First-principles data

Compound	Symmetry	System	measured	Theory	Remark	Result
CoCuSi2	#26	-	-	PET-OMat-S (machine-learned potential)	doubtful: it relaxed to a cell whose proportions differ from the given one's by over 8%	shear modulus (Hill average) 59.07 GPa; Young's modulus (Hill average) 155.8 GPa; Poisson's ratio (Hill average) 0.319
Ti2V2Si3Ge	Fmm2	-	-	DFT-PBE	-	volume 14.5 Å³/atom
TaVO5	P21/m	-	TaVO5 (Pnma): volume 16.19 Å³/atom (diffraction)	r2SCAN+rVV10	-	volume 12.8 Å³/atom
GaAlO3	#161	-	-	DFT-PBE	-	static dielectric constant 13.4
Li	Im-3m	(110) surface, 12.1 Å film	-	DFT-r2SCAN	-	density of states within about 0.2 eV of the Fermi level 0.473 states/eV per atom
hexagonal LiO	P63/mmc	(11-20) surface, 7.9 Å film	bulk LiO (P63/mmc): optical gap 3.0 eV (powder, 295 K, UV/Vis diffuse reflectance)	HSE06@PBE	-	calculated smallest direct gap 4.039 eV
Cd2MgZnCl8	-	sheet	-	HSE06@PBE	-	ionization energy 8.96 eV
CaAlAs (11-20) surface	#156	d_slab = 4.0 Å	-	DFT (LDA)	doubtful: it includes the strain energy of another functional's geometry	surface energy 0.88 J/m2
FeB-type titanium monosilicide (001) surface	#62	d_slab = 7.4 Å	-	DFT-PBEsol	-	work function 4.12 eV
ordered CdZnSn0.5Ge0.5O4	#25	-	-	PBE+D3(BJ)	-	energy of mixing from CdZnSnO4 and CdZnGeO4 in the Pmma structure 7.643 meV/atom
corundum-type gallia	-	-	Ga2O3 (alpha (corundum, rhombohedral), R-3c): electron mass 0.316 m_e (film, along c, infrared ellipsometry)	DFT-PBE	-	mean electron effective mass 0.21 m_e
ordered Ga0.5Al0.5N	#156	-	-	SevenNet-l3i5 (machine-learned potential)	-	volume 11.2 Å³/atom
W	Im-3m	(111) surface, 14.6 Å film	W (Im-3m): mean surface energy 2.9 J/m²	DFT-PBE	doubtful: it includes the strain energy of another functional's geometry	surface energy 3.63 J/m2
WMoSi4	Cmmm	(010) surface, 15.6 Å film	-	DFT-PBEsol	-	density of states within about 0.2 eV of the Fermi level 0.311 states/eV per atom
ordered W0.75Mo0.25S0.25Se1.75	#156	neutral Se_W center (site 2 of 3), supercell size: 36 atoms, reference: pure elements	-	PBE+D3(BJ)	-	formation energy 4.93 eV
Si4CSn3	Pmm2	-	-	DFT-PBE	-	density of states within about 0.4 eV of the Fermi level 0.135 states/eV per atom